First-principles data

* trigonal Te (P3121): r2SCAN+D3(BJ) (remark: without LO-TO splitting) highest zone-center phonon 138 cm⁻¹; vs lab value: highest zone-centre phonon 140 cm⁻¹ (trigonal, 300 K, Raman scattering)
* Si5Ge3Sn2 (R3m): GFN1-xTB (tight binding) bulk modulus 72 GPa
* NbN (I41md): PET-OMAD-S (machine-learned potential) shear modulus (Hill average) 184.1 GPa, Young's modulus (Hill average) 457.0 GPa, elastic constant C11 582.4 GPa, elastic constant C12 171.3 GPa, elastic constant C13 152.3 GPa, elastic constant C33 534.5 GPa; vs lab value: NbN (phase not stated): shear modulus 156 GPa (isotropic average); NbN (ε, hexagonal, P63/mmc): Young's modulus 483.4 GPa
* rock-salt barium sulphide (Fm-3m, cubic), -2% [001] uniaxial strain: PBE energy relative to the unstrained cell 3.999 meV/atom, uniaxial stress, positive in tension -1.947 GPa